- Ga$_{2}$GeS [I$\bar{4}$2d, no. 122], temperature: 300, mass of: S, mass: 79.0: Boltzmann equation in r²SCAN+rVV10, with S's mass set to 79 Tr(κ$_{ph}$)/3 at T = 300 K from the phonon Boltzmann equation at the r2SCAN level, with one atomic species assigned a different mass 10.50 W m⁻¹ K⁻¹, lattice thermal conductivity along the most conductive direction at 300 K (BTE, r2SCAN, atomic mass of one element changed) 10.68 W m⁻¹ K⁻¹, minimum over directions of the lattice thermal conductivity κ$_{l}$ at 300 K from r2SCAN Boltzmann transport with mass substitution on one element 10.14 W m⁻¹ K⁻¹, ratio of maximum to minimum directional lattice thermal conductivity at 300 K from the Boltzmann transport equation with r2SCAN and an altered atomic mass for one element 1.05, κ$_{lat}$ (avg., isotopically pure, 300 K, r2SCAN-BTE, mass of one element modified) 10.69 W m⁻¹ K⁻¹, average phonon linewidth-to-frequency ratio at 300 K from the r2SCAN Boltzmann transport equation with the mass of one element modified 1.26 %
- scandium carbodiimide [R$\bar{3}$c, no. 167]: HSE calculated smallest direct band-gap energy E$_{g}$,dir 4.75 eV, density ρ 2.34 g cm⁻³, ΔE vs. competing phases -26 meV per atom
- Ni$_{3}$Sb$_{4}$Y$_{3}$ [I$\bar{4}$3d, no. 220]: r²SCAN+rVV10 calculated VBM–CBM gap 0.00 eV
- ReP3 [Pnma]: G₀W₀@r²SCAN G₀W₀ onset energy for fast impact ionization by hot electrons 3.71 eV, calculated G0W0 band gap used for the impact ionization rates 0.38 eV, G0W0 onset energy for rapid impact ionization by hot holes 3.4 eV, G_0W_0 lifetime τ$_{e}$ at E − E$_{CBM}$ = 15 eV 0.55 fs
- GePtS [Pca2$_{1}$, no. 29], (010) surface plane: r²SCAN+rVV10 E$_{surf}$ 1.01 J m-2
- InSnTe$_{2}$ [R$\bar{3}$m, no. 166]: the Boltzmann equation for a metal (on r²SCAN's electron-phonon coupling, with PBEsol's spin-orbit correction) electronic mean free path ℓ at T = 300 K from r²SCAN, with any spin–orbit coupling correction included 3.4 nm, r2SCAN electron-phonon resistivity at 300 K, SOC-corrected where applicable 62.17 uOhm cm, r2SCAN square-wire resistivity ρ (w = 8 nm, T = 300 K, any SOC correction included) 77.3 uOhm cm, Drude scattering time τ at 300 K 3.72 fs, resistivity anisotropy ρ$_{max}$/ρ$_{min}$ (r2SCAN, with any spin-orbit correction) 1.12, r2SCAN electron-phonon resistivity at 300 K in the lowest-resistivity direction, including any SOC correction 57.84 uOhm cm
- ScZr$_{3}$ [P6$_{3}$/mmc, no. 194]: r²SCAN K$_{0}$ 85 GPa
- Ho$_4$GeSi$_3$ [Pmm2, orthorhombic]: r²SCAN atomic volume 21.4 Å^3/atom
- palladium cobalt oxide delafossite: r²SCAN hyperbolic window width ΔE 0.53 eV, chroma in the L*a*b* color space 3, redness (a*) 2, color coordinate b* -1, middle principal plasma frequency normalised by the highest 1, T$_{vis}$ (daylight, 10 nm thick film) 38 %
- ClNSi [Pca2$_{1}$, no. 29]: r²SCAN K$_{0}$ 30 GPa
- Ag$_{2}$CuS$_{4}$Sb [I$\bar{4}$2m, no. 121]: HSE calculated smallest direct band-gap energy E$_{g}$,dir 0.68 eV
- BeMgP$_{4}$Si$_{2}$ [I$\bar{4}$, no. 82]: r²SCAN magnetic moment 0.00 μB/atom
- CdHgSSe [R3m, no. 160], (02$\bar{2}$1) surface plane: r²SCAN E$_{surf}$ 0.39 J m-2
- Ga$_{2}$U [P6/mmm, no. 191]: r²SCAN density ρ 9.82 g cm⁻³, cohesive energy per atom 4.10 eV atom⁻¹, density of states at the Fermi energy 0.637 per eV per atom; vs measured: density 10.3 g/cm³ (AlB2 type, 298 K, X-ray density, X-ray diffraction)
- cubic dimagnesium germanide: r²SCAN κ$_{L}$ along a at 300 K (BTE, r2SCAN) 10.12 W m⁻¹ K⁻¹, b-axis lattice thermal conductivity at 300 K from the Boltzmann transport equation with r2SCAN 10.12 W m⁻¹ K⁻¹, phonon thermal conductivity along the c axis at 300 K from r2SCAN Boltzmann transport calculations 10.12 W m⁻¹ K⁻¹, phonon mean free path at 50% cumulative lattice thermal conductivity at 300 K (BTE, r2SCAN) 14.6 nm, lattice contribution to the thermal conductivity at 300 K (directional average, single isotope per element, r2SCAN + BTE) 10.84 W m⁻¹ K⁻¹, relative weight of four-phonon processes in the scattering of heat-conducting phonons at 300 K (r2SCAN Boltzmann transport) 7.9 %; vs measured: thermal conductivity 0.1 W/(cm K), or 10 W/(m K) (298 K, modulated Angström method)
- MgNb$_{4}$O$_{12}$V [P1, no. 1]: r²SCAN+U density ρ 4.87 g cm⁻³, ΔE vs. competing phases 65 meV per atom
- Y2Mo2C3 [C2/m]: r²SCAN shear elastic modulus 106.2 GPa, Young modulus 262 GPa
- PdSeO4 [C2/c]: a photodiode's simulation (drift-diffusion, with HSE06's gap and AMSET on r²SCAN's bands) QE (λ = 193 nm) 100 %
- Sn$_{3}$Ti$_{2}$ [Cmce, no. 64]: r²SCAN+rVV10 magnetic moment 0.00 μB/atom
- Ba5Nb2O9(O2) [C2/c]: HSE calculated VBM–CBM gap 4.23 eV
- PtIn6Ge2O9 [Fm-3m], donors: 40, acceptors: 10, bias: 0.3, permittivity: 13.4: HSE06 with spin-orbit coupling calculated smallest vertical gap relative to the band gap E$_{g}$ 0.08 eV, m*$_{DOS}$,e (n side) 0.83 m₀
- Ruddlesden-Popper Sr2TiO4 [I4/mmm]: Boltzmann equation in r²SCAN fraction of the phonon thermal conductivity carried by interband tunneling at 300 K (r2SCAN BTE) 8.27 %, maximum-to-minimum directional phonon thermal conductivity ratio at 300 K from the r²SCAN functional 1.31, κ$_{lat}$ along the lowest-conductivity axis (T = 300 K, r²SCAN) 4.99 W m⁻¹ K⁻¹, r2SCAN average phonon linewidth-to-frequency ratio at 300 K 3.6 %, r2SCAN BTE lattice thermal conductivity at 300 K, averaged over x, y and z 6.03 W m⁻¹ K⁻¹; vs measured: Sr2TiO4 (I4/mmm): thermal conductivity 2.9 W/(m K) (film, 200 nm, along c, 295 K, time-domain thermoreflectance)
- GaLa$_{3}$O$_{6}$ [Cmc2$_{1}$, no. 36]: Boltzmann equation in the hybrid HSE06 off-diagonal share of the lattice thermal conductivity at 300 K in an HSE06 BTE calculation 14.00 %, max-to-min anisotropy ratio of the phonon thermal conductivity at 300 K from HSE06 BTE calculations 1.73, lattice thermal conductivity along the least conductive direction at 300 K (BTE, HSE06) 2.06 W m⁻¹ K⁻¹, mean relative phonon linewidth at 300 K (BTE, HSE06) 2.80 %, average lattice thermal conductivity at 300 K (HSE06) 2.73 W m⁻¹ K⁻¹
- Y8CN3 [R-3m], (0001) surface: r²SCAN+rVV10 E$_{surf}$ 1.19 J m-2
- K$_{2}$O$_{11}$Sb$_{4}$ [C2/m, no. 12]: r²SCAN ε$_{∞}$ (r2SCAN) 3.05
- aragonite calcium carbonate [Pnma, no. 62]: Boltzmann equation in r²SCAN fraction of the phonon thermal conductivity carried by interband tunneling at 300 K (r2SCAN BTE) 20.41 %, ratio of largest to smallest principal lattice thermal conductivity at 300 K from the phonon Boltzmann equation at the r²SCAN level 1.10, lowest principal lattice thermal conductivity at 300 K from the phonon Boltzmann equation with r2SCAN force constants 2.31 W m⁻¹ K⁻¹, mean ratio of phonon line width to phonon frequency at 300 K (DFT-BTE, r2SCAN) 5.09 %, isotropic average of the lattice thermal conductivity at 300 K at the r2SCAN level 2.45 W m⁻¹ K⁻¹; vs measured: thermal conductivity 2.3 W/(m K) (aragonite, 298 K, average of literature measurements, mostly 20-35 C)
- Hf$_{3}$N$_{5}$Sc$_{3}$ [C2/m, no. 12]: r²SCAN phonon-limited resistivity at 300 K along the most conductive direction (r2SCAN) 18.66 uOhm cm
- Na5Fe3As2O10 [P1]: r²SCAN+U K$_{0}$ 91 GPa
- Sr6CaSn(BO3)6 [R-3]: r²SCANh calculated smallest direct band-gap energy E$_{g}$,dir 5.82 eV, density ρ 4.30 g cm⁻³, ΔE vs. competing phases -5 meV per atom
- N$_{7}$ScSi$_{4}$Sr [P6$_{3}$mc, no. 186], gap: HSE06, wavelength: 589, thickness: 500: r²SCAN with independent particles and HSE06's gap, at long wavelengths long-wavelength refractive index (IPA) 2.14, IPA birefringence Δn(0) in the static limit 0.008
- Cd$_{2}$CuGaTe$_{4}$ [I$\bar{4}$2m, no. 121]: AMSET without the carriers' screening of phonons (r²SCAN's bands fitted to HSE06's, with spin-orbit coupling) fraction of hole scattering due to polar phonons in the pure crystal at 600 K 94 %, thermoelectric power factor (PF) anisotropy ratio, best/worst axis, with hole doping optimized for the best axis (AMSET, T = 600 K) 1.0, maximum p-type power factor along the best axis at 600 K from AMSET 17.0 μW/(cm K²), AMSET-predicted p-type electrical conductivity at a carrier density of 10¹⁹ cm⁻³ and T = 600 K 53 S/cm, hole drift mobility μ computed using AMSET at a carrier density of 10¹⁹ cm⁻³ and 600 K 33 cm²/(V s)
- NiCu7 [R-3m]: r²SCAN atomic volume 11.3 Å^3/atom